According to DFT-HSE06, wurtzite indium nitride (P63mc, no. 186) has a computed least direct gap of 0.72 eV. When it is measured, the band gap is 0.67 eV.
According to r²SCAN+rVV10, anatase titanium dioxide (I41/amd, no. 141) has a computed least direct gap of 2.87 eV. Experimentally, it has a smallest direct gap of 3.5 eV (anatase).
According to r²SCAN+rVV10, corrected for spin-orbit coupling, Re2O7 (rhenium(VII) oxide) (P212121, no. 19) has a computed least direct gap of 3.06 eV.
According to HSE06+D3, Ba2V4Te3O18 (C2/c) has a computed least direct gap of 4.30 eV.
At the optB88-vdW level, IrS2 (Pnma) shows a computed least direct gap of 0.56 eV. Experimentally, it has an optical gap of 0.9 eV (300 K, direct).
According to DFT-HSE06, topaz-OH (Al2SiO4(OH)2) (Pnma, no. 62) has a computed least direct gap of 7.50 eV.
According to DFT (LDA), melilite-type strontium magnesium disilicate has a computed least direct gap of 4.91 eV.
According to SCAN, orthorhombic perovskite neodymium scandate (remark: 4f levels left out) has a computed least direct gap of 4.95 eV. Experiment gives NdScO3 (Pnma) an optical gap of 5.52 eV (extrapolated as a direct edge, at an unstated temperature, by spectroscopic ellipsometry, on a film).
According to r²SCANh, rocksalt scandium nitride has a computed least direct gap of 1.93 eV. As measured, ScN (Fm-3m) has a smallest direct gap of 2.1 eV (rock-salt).
According to DFT-HSE06, CaV2O6 (calcium metavanadate) (C2/m, no. 12) (with r2SCAN cell and atomic positions) (remark: it relaxed far from the starting structure) has a computed least direct gap of 4.53 eV.
According to HSE06, corrected for spin-orbit coupling, K2Au2SnS4 (P-1) (remark: it relaxed far from the starting structure) has a computed least direct gap of 3.29 eV.
At the DFT-HSE06 level, ZrI3 (zirconium triiodide) (Pmmn, no. 59) shows a computed least direct gap of 1.17 eV.
According to PBE0, KTiO(AsO4) (potassium titanyl arsenate) (Pna21, no. 33) has a computed least direct gap of 5.80 eV. Measurements on KTiO(AsO4) (Pna21) find an optical gap of 3.22 eV (along b, polarized transmission).
According to AM05, delafossite copper gallium oxide has a computed least direct gap of 1.68 eV. When CuGaO2 (Pna21) is measured, the optical gap is 1.47 eV (at an unstated temperature, by diffuse reflectance, on a powder).
According to HSE06, corrected for spin-orbit coupling, AgBiP2Se6 (R-3, no. 148) has a computed least direct gap of 1.96 eV. Experimentally, it has a smallest direct gap of 1.67 eV (20 K, micro-thermoreflectance).
According to r²SCAN, corrected for spin-orbit coupling, PbB4O7 (lead tetraborate) (Pmn21, no. 31) has a computed least direct gap of 4.76 eV.